First-principles data

According to DFT-PBE, CdMnO2 (C2/m, #12) (+0.8% uniaxial strain along [100]) has a lattice constant a of 5.706 Å, a lattice constant b of 3.220 Å, a lattice constant c of 5.754 Å, a density of 6.683 g/cm³, a mean distance to the nearest neighbour of 2.241 Å and a shortest distance from Cd to its first shell of neighbours of 2.402 Å.
At the DFT-PBE level, CrNiP8 (P-31c, #163) shows a lattice constant a of 6.146 Å and a lattice constant c of 8.615 Å.
According to PET-OMat-S (machine-learned potential), TiW (Pm-3m, #221) has a volume of 16.1 Å³ per atom.
At the r²SCAN+D3(BJ) level, Td-TaIrTe4 (-1% biaxial strain in the (001) plane) shows an energy relative to the unstrained cell of 2.358 meV/atom and a mean in-plane stress, positive in tension of -1.430 GPa.
According to SevenNet-l3i5 (machine-learned potential), RuCoSi4 (R-3m, #166) has a volume of 13.9 Å³ per atom.
According to DFT-PBE, Li2TaNbO6 (R-3, #148) (+4.5% uniaxial strain along [0001]) has a volume of 11.0 Å³ per atom.
At the EAM (force field) level, hexagonal close-packed Ru (+0.75% biaxial strain in the (10-10) plane) shows a volume of 13.8 Å³ per atom. As measured, unstrained Ru (P63/mmc) has a volume of 13.57 Å³/atom (diffraction).
At the DFT-HSE06 level, PbZrO3 (P4mm, #99) shows a theoretical band gap of 3.19 eV.
According to DFT-PBE, Li2GaAlO4 (C2/m) (-1.5% biaxial strain in the (010) plane) has an electron effective mass of 0.48 electron masses.
According to DFT-PBE, Ti3Ta3Al2C4 (P-3m1) (+1.2% biaxial strain in the (0001) plane) has a strain normal to the (0001) plane of -0.703 %.
According to DFT-PBEsol, a sheet of GaSbSeTe2 has a mean distance to the nearest neighbour of 2.799 Å, a height between the outermost atoms of 6.931 Å, a lattice constant a of 3.974 Å and a mean distance from the Ga site to its 6 nearest neighbours of 2.784 Å.
At the SevenNet-0 (machine-learned potential) level, Mg4GeHfO8 (P3m1, #156) shows a formation energy of -2.57 eV per atom.